compound, space group, system, functional, remark, result, lab value
magnesium zinc oxide (MgZn2O3), P3m1, -, HSE06@PBE, -, calculated minimum direct band gap 3.088 eV, "MgZn2O3 (alloy, P63mc): band gap = 3.99 eV (film, optical transmission)"
scandium indium aluminum nitride (Sc2InAlN4), R3m, +1.5% isotropic strain within the (0001) plane, DFT (PBE), -, calculated minimum direct band gap 1.729 eV, -
TaWRu intermetallic, P3m1, -, DFT (PBE), -, mean atomic volume 16.2 A^3/atom, -
gallium aluminum oxide (GaAlO3), R3, +3% isotropic strain within the (0001) plane, DFT (PBEsol), -, orientationally averaged effective hole mass (harmonic average) 1.542 m_e; elastic strain energy 24.64 meV per atom; half-trace of the in-plane stress tensor (compression negative) 13.40 GPa, -
Hf3ZrSe4Te4, -, "sheet, +1.5% biaxial strain in its plane", DFT (PBE), -, E_vac − E_CBM 4.77 eV, -
CuAu-I ordered InGaAs2, P-4m2, -, B3LYP, "doubtful: the run may have ended in a false, metastable or unconverged electronic or spin state", calculated minimum direct band gap 0.346 eV, "Ga0.5In0.5As (alloy, F-43m): band gap = 0.81 eV"
TiHfCN, I-4m2, -, r2SCAN meta-GGA, -, mean atomic volume 11.0 A^3/atom, -
indium gallium aluminum nitride (InGaAl4N6), P3m1, +0.8% isotropic strain within the (11-20) plane, DFT (PBEsol), -, orientationally averaged effective hole mass (harmonic average) 0.743 m_e; elastic strain energy 1.610 meV per atom; half-trace of the in-plane stress tensor (compression negative) 2.944 GPa, -
FePtNi6 intermetallic, P4/mmm, -, RPBE, -, density of electronic states g(E) within roughly 0.2 eV on either side of the Fermi level 1.211 states/eV per atom; spin polarization P close to the Fermi level -65.23 %; maximum site-projected spin moment 2.840 μ_B, -
Y2GeSnO7, Cm, -, DFT (PBE), -, shortest bond length from Ge to its first coordination sphere 1.752 Å; longest Ge bond length in the first coordination shell 1.822 Å, -
TiTaMoAl intermetallic, F-43m, -, DFT (PBE), doubtful, density of electronic states g(E) within roughly 0.2 eV on either side of the Fermi level 0.387 states/eV per atom; average band velocity magnitude at EF 2.139 10⁵ m/s, -
Bi2FeAlO6, R3, -, SCAN, -, maximum site-projected spin moment 4.068 μ_B, -
beryllium fluoride (BeF2), Fm-3m, -, DFT (PBEsol), without LO-TO splitting, highest Γ-point phonon frequency 476 1/cm, -
In4Al2P3Sb3, Cm, cell parameters taken from In4Al2P3As3, HSE06+D4, -, calculated minimum direct band gap 1.057 eV, -
titanium platinum nickel germanide (Ti4Pt3NiGe4), R3m, -, DFT-LDA, -, electron band mass 2.17 m_e, -
In8P3As5, Amm2, -, SCAN, doubtful: it includes the strain energy of another functional's geometry, E_form -0.34 eV per atom, -